Simulation summary

Crystal	Space group	Theory	Remark	Result	measured
VS3	P21/m	Boltzmann equation in r2SCAN+rVV10	without scattering by spins	ratio of κ_L in the most conductive direction to that in the least conductive at 300 K (Boltzmann transport, r²SCAN) 10.54; smallest principal value of the lattice thermal conductivity tensor at 300 K from r²SCAN with van der Waals interactions 1.25 W/(m·K); average lattice thermal conductivity at 300 K from the Boltzmann transport equation with r2SCAN 7.91 W/(m·K)	-
Ru₂TiGe	Fm3̄m, No. 225	Boltzmann equation in r2SCAN	without scattering by electrons	ratio of κ_L in the most conductive direction to that in the least conductive at 300 K (Boltzmann transport, r²SCAN) 1.00; lowest principal lattice thermal conductivity at 300 K from the phonon Boltzmann equation with r2SCAN force constants 26.34 W/(m·K); r²SCAN-calculated mean κ_ph at 300 K 26.34 W/(m·K)	thermal conductivity 11.2 W/(m K) (polycrystal, 300 K, less the electrons' part, PPMS thermal transport)
AlSi₈As	Pmn2₁, No. 31	Boltzmann equation in r2SCAN+rVV10	-	ratio of κ_L in the most conductive direction to that in the least conductive at 300 K (Boltzmann transport, r²SCAN) 1.98; lowest principal lattice thermal conductivity at 300 K from the phonon Boltzmann equation with r2SCAN force constants 33.84 W/(m·K); r2SCAN Boltzmann-equation mean phonon linewidth relative to frequency at 300 K 0.34 %; average lattice thermal conductivity at 300 K from the Boltzmann transport equation with r2SCAN 48.87 W/(m·K); orientationally averaged lattice contribution to the thermal conductivity for a crystallite size of 20 nm at 300 K (vdW-corrected r2SCAN) 7.19 W/(m·K)	-
In7Ir9S24	R3	Boltzmann equation in r2SCAN+rVV10	-	ratio of κ_L in the most conductive direction to that in the least conductive at 300 K (Boltzmann transport, r²SCAN) 1.45; lowest principal lattice thermal conductivity at 300 K from the phonon Boltzmann equation with r2SCAN force constants 4.75 W/(m·K); r2SCAN Boltzmann-equation mean phonon linewidth relative to frequency at 300 K 0.80 %; direction-averaged lattice thermal conductivity κ_L at 300 K from dispersion-corrected r2SCAN 6.2 W/(m·K)	-
Mg₆Se₅S	C2/m, No. 12	Boltzmann equation in r2SCAN	-	ratio of κ_L in the most conductive direction to that in the least conductive at 300 K (Boltzmann transport, r²SCAN) 1.22; lowest principal lattice thermal conductivity at 300 K from the phonon Boltzmann equation with r2SCAN force constants 4.69 W/(m·K); mean fractional phonon linewidth ⟨Γ/ω⟩ at T = 300 K from r²SCAN 3.2 %; r²SCAN-calculated mean κ_ph at 300 K 5.13 W/(m·K)	-
YSc5N6	C2/m	Boltzmann equation in r2SCAN	-	ratio of κ_L in the most conductive direction to that in the least conductive at 300 K (Boltzmann transport, r²SCAN) 1.07; lowest principal lattice thermal conductivity at 300 K from the phonon Boltzmann equation with r2SCAN force constants 13.89 W/(m·K); r2SCAN Boltzmann-equation mean phonon linewidth relative to frequency at 300 K 1.70 %; average lattice thermal conductivity at 300 K from the Boltzmann transport equation with r2SCAN 14.36 W/(m·K); average lattice thermal conductivity at 300 K for a grain size of 50 nm (r2SCAN) 7.1 W/(m·K)	-
LiY3MgAs4	R3m	Boltzmann equation in r2SCAN+rVV10	without scattering by electrons; metallic, and in good metals electrons carry most of the heat; the lattice part leaves out scattering by electrons, so may be too high	ratio of κ_L in the most conductive direction to that in the least conductive at 300 K (Boltzmann transport, r²SCAN) 1.70; lowest principal lattice thermal conductivity at 300 K from the phonon Boltzmann equation with r2SCAN force constants 7.58 W/(m·K); direction-averaged lattice thermal conductivity κ_L at 300 K from dispersion-corrected r2SCAN 11.1 W/(m·K)	-
GaAl₂Sb₃	Cc, No. 9	Boltzmann equation in r2SCAN+rVV10	-	ratio of κ_L in the most conductive direction to that in the least conductive at 300 K (Boltzmann transport, r²SCAN) 1.09; lowest principal lattice thermal conductivity at 300 K from the phonon Boltzmann equation with r2SCAN force constants 39.44 W/(m·K); r2SCAN Boltzmann-equation mean phonon linewidth relative to frequency at 300 K 0.37 %; average lattice thermal conductivity at 300 K from the Boltzmann transport equation with r2SCAN 40.80 W/(m·K)	-
LiZr₂RhIrCuSn₂	P4̄m2, No. 115	Boltzmann equation in r2SCAN+rVV10	without scattering by electrons	ratio of κ_L in the most conductive direction to that in the least conductive at 300 K (Boltzmann transport, r²SCAN) 1.14; lowest principal lattice thermal conductivity at 300 K from the phonon Boltzmann equation with r2SCAN force constants 1.47 W/(m·K); average lattice thermal conductivity at 300 K from the Boltzmann transport equation with r2SCAN 1.61 W/(m·K)	-
TiGe₇O₁₆	Cmmm, No. 65	Boltzmann equation in r2SCAN	-	ratio of κ_L in the most conductive direction to that in the least conductive at 300 K (Boltzmann transport, r²SCAN) 2.18; minimum over directions of the r2SCAN lattice thermal conductivity (LTC) at 300 K 20.2 W/(m·K); r2SCAN Boltzmann-equation mean phonon linewidth relative to frequency at 300 K 1.20 %; average lattice thermal conductivity at 300 K from the Boltzmann transport equation with r2SCAN 28.71 W/(m·K)	-
ZnCoS₂	P4̄m2, No. 115	Boltzmann equation in r2SCAN+rVV10	without scattering by spins	ratio of κ_L in the most conductive direction to that in the least conductive at 300 K (Boltzmann transport, r²SCAN) 1.13; lowest principal lattice thermal conductivity at 300 K from the phonon Boltzmann equation with r2SCAN force constants 32.87 W/(m·K); direction-averaged lattice thermal conductivity κ_L at 300 K from dispersion-corrected r2SCAN 35.7 W/(m·K)	-
La₃Au₃BiSb₃	R3m, No. 160	Boltzmann equation in r2SCAN	without scattering by electrons; metallic, and in good metals electrons carry most of the heat; the lattice part leaves out scattering by electrons, so may be too high	ratio of κ_L in the most conductive direction to that in the least conductive at 300 K (Boltzmann transport, r²SCAN) 2.74; lowest principal lattice thermal conductivity at 300 K from the phonon Boltzmann equation with r2SCAN force constants 0.32 W/(m·K); average lattice thermal conductivity at 300 K from the Boltzmann transport equation with r2SCAN 0.69 W/(m·K)	-
Gd₆WO₁₂	R3̄, No. 148	Boltzmann equation in r2SCAN	without scattering by spins	ratio of κ_L in the most conductive direction to that in the least conductive at 300 K (Boltzmann transport, r²SCAN) 1.31; lowest principal lattice thermal conductivity at 300 K from the phonon Boltzmann equation with r2SCAN force constants 3.64 W/(m·K); r²SCAN-calculated mean κ_ph at 300 K 4 W/(m·K)	-
Dy6ReO12	P21/c	Boltzmann equation in r2SCAN	without scattering by spins	ratio of κ_L in the most conductive direction to that in the least conductive at 300 K (Boltzmann transport, r²SCAN) 1.59; lowest principal lattice thermal conductivity at 300 K from the phonon Boltzmann equation with r2SCAN force constants 2.79 W/(m·K); r²SCAN-calculated mean κ_ph at 300 K 3.68 W/(m·K)	-
zinc-blende BP	F4̄3m, No. 216	Boltzmann equation in r2SCAN	-	ratio of κ_L in the most conductive direction to that in the least conductive at 300 K (Boltzmann transport, r²SCAN) 1.00; lowest principal lattice thermal conductivity at 300 K from the phonon Boltzmann equation with r2SCAN force constants 469.91 W/(m·K); mean fractional phonon linewidth ⟨Γ/ω⟩ at T = 300 K from r²SCAN 0.1 %; average lattice thermal conductivity at 300 K from the Boltzmann transport equation with r2SCAN 469.91 W/(m·K)	thermal conductivity 540 W/(m K)
MgCo2O4	P4122	Boltzmann equation in r2SCAN	without scattering by spins	ratio of κ_L in the most conductive direction to that in the least conductive at 300 K (Boltzmann transport, r²SCAN) 1.05; lowest principal lattice thermal conductivity at 300 K from the phonon Boltzmann equation with r2SCAN force constants 30.45 W/(m·K); average lattice thermal conductivity at 300 K from the Boltzmann transport equation with r2SCAN 31.00 W/(m·K)	-